| formula | space group | system | method | remark | result | measured |
|---|---|---|---|---|---|---|
| Nb2Mo4IrPt | Pm | +1.6% uniaxial strain along [010] | PET-OMAD-S (machine-learned potential) | - | volume per atom 15.8 A^3/atom | - |
| HfZr3S8 | I-42m | - | MACE-MPA-0 (machine-learned potential) | without LO-TO splitting | maximum zone-center phonon frequency (no LO-TO splitting) 335 cm⁻¹ | - |
| CrPb | P63/mmc | - | GGA-PBE | not the ground state | density of electronic states g(E) within roughly 0.2 eV on either side of the Fermi level 0.812 states/eV per atom; spin polarization near EF -12.72 %; maximum local spin moment 3.357 μB | - |
| TeO3 | R-3c | +3.38% shear strain between [0001] and [11-20] | HSE06+D3(BJ) | - | calculated VBM–CBM gap 2.69 eV | unstrained TeO3 (VF3-type rhombohedral (phase I, beta-TeO3), R-3c): band gap 3.25 eV (powder) |
| trigonal Al₂In₄N₃Sb₃ | P3m1 | - | GGA-PBEsol | - | formation energy from the elements 0.15 eV atom⁻¹ | - |
| monoclinic indium aluminum oxide InAlO₃ | Cm | -1% isotropic strain within the (010) plane | GGA-PBE | - | E(ε) − E(0) 2.371 meV per atom; ⟨σ∥⟩ (tension positive) -3.011 GPa | - |
| dhcp copper | - | - | EAM (force field) | - | volume per atom 11.9 A^3/atom | Cu (Fm-3m): volume 11.83 Å³/atom (diffraction) |
| orthorhombic hafnium niobium titanium oxide HfNbTi₂O₈ | Cmm2 | - | GGA-PBEsol | - | lattice parameter along the a axis 6.619 Å; b-axis length 6.691 Å; cell length c 6.079 Å; crystallographic density Dx 6.108 g/cm3; mean nearest-neighbour distance 1.978 Å; shortest O nearest-neighbour distance 1.935 Å | - |